zinc indium selenide ZnIn2Se4 [I-4]
functional: PBEsol
V/N: 26.5 Å³/atom
observed: volume 26.60 Å³/atom (diffraction)

NiCu [Cmmm]
functional: MACE-MPA-0 (machine-learned potential)
V/N: 11.5 Å³/atom

copper indium gallium oxide Cu2InGaO4 [P-3m1], -2.4% biaxial strain in the (0001) plane
functional: PBE
V/N: 12.3 Å³/atom

CdS2Te2Zn3 [Cmm2], Cmm2 order
functional: Stillinger-Weber (force field)
V/N: 25.3 Å³/atom

GeNiPdSi [Pmm2]
functional: PBE
V/N: 14.0 Å³/atom

scandium copper indium oxide ScCu2InO4 [P2/m], -1.5% uniaxial strain along [100]
functional: PBEsol
V/N: 13.1 Å³/atom

LaO8Si2Ta [I-4m2], at 5 GPa
functional: SevenNet-0+D3(BJ) (machine-learned potential)
V/N: 11.6 Å³/atom

cadmium zinc oxide CdZnO2 [P3m1]
functional: BLYP
V/N: 15.0 Å³/atom

lanthanum lutetium indium oxide LaLuIn2O6 [R32]
functional: MACE-MPA-0 (machine-learned potential)
V/N: 13.9 Å³/atom

lithium tin gallium arsenide Li2SnGa2As [P3m1]
functional: PBEsol
V/N: 19.0 Å³/atom

hafnium titanium nickel silicide HfTi2NiSi4 [Pm], at 20 GPa
functional: PBEsol
V/N: 13.0 Å³/atom

Suzuki phase Cl8MnNa6, +1.5% uniaxial strain along [110]
functional: MACE-MPA-0 (machine-learned potential)
V/N: 24.6 Å³/atom
observed: unstrained Cl8MnNa6 (Fm-3m): volume 23.59 Å³/atom (diffraction)

aluminum indium oxide AlIn3O6 [R3], -0.8% biaxial strain in the (11-20) plane
functional: PBE
V/N: 11.9 Å³/atom

AlIn intermetallic [P-6m2]
functional: PBEsol
V/N: 21.3 Å³/atom

tantalum niobium nitride TaNb4N5 [Amm2], -1.6% biaxial strain in the (001) plane
functional: PBEsol
V/N: 10.4 Å³/atom

niobium cadmium phosphide Nb2Cd3P4 [P-43m]
functional: PBEsol
V/N: 21.6 Å³/atom

Cd3HgZn2S6 [Cm]
functional: PBE
V/N: 24.2 Å³/atom

petedunnite (CaO6Si2Zn) [C2/c]
functional: PBEsol
V/N: 11.1 Å³/atom
observed: volume 11.10 Å³/atom (298 K, diffraction)

hafnium tin oxide Hf3SnO8 [I-42m]
functional: revPBE
V/N: 11.7 Å³/atom

rock-salt ClCs, at 2 GPa
functional: PET-OMat-S (machine-learned potential)
V/N: 39.3 Å³/atom
observed: ClCs (Fm-3m) at ambient pressure: volume 43.24 Å³/atom (diffraction)

barium samarium vanadium oxide Ba3SmV2O8 [Amm2]
functional: PBE+U
V/N: 14.9 Å³/atom

Ge2Si2Sn [Cm], +1% biaxial strain in the (001) plane
functional: PBEsol
V/N: 24.1 Å³/atom

tin silicide SnSi7 [Pm]
functional: GFN1-xTB (tight binding)
V/N: 23.0 Å³/atom

HgMn2SSe2 [Imm2]
functional: MACE-MPA-0 (machine-learned potential)
V/N: 26.3 Å³/atom

lanthanum yttrium aluminum oxide La2YAl3O9 [P4/mmm]
functional: PBE
V/N: 10.8 Å³/atom

Si7C6Ge [R3m], at 3 GPa
functional: rev-vdW-DF2
V/N: 11.7 Å³/atom

Fe2GeO4 [Fd-3m], -0.75% biaxial strain in the (111) plane
functional: PBEsol
V/N: 10.3 Å³/atom
observed: unstrained Fe2GeO4 (Fd-3m): volume 10.63 Å³/atom (diffraction)

AsCd2Li2N [R3m], at 5 GPa
functional: PBEsol
V/N: 15.2 Å³/atom

indium gallium oxide In3GaO6 [R3], +1.5% biaxial strain in the (0001) plane
functional: PBEsol
V/N: 12.0 Å³/atom

MnCoPtNi intermetallic [Pmmm]
functional: PBE
V/N: 12.7 Å³/atom

Al3Fe intermetallic [Pm-3m], -2.4% biaxial strain in the (110) plane
functional: MEAM (force field)
V/N: 14.3 Å³/atom

InGaAlSb3 [Imm2]
functional: PW91
V/N: 32.5 Å³/atom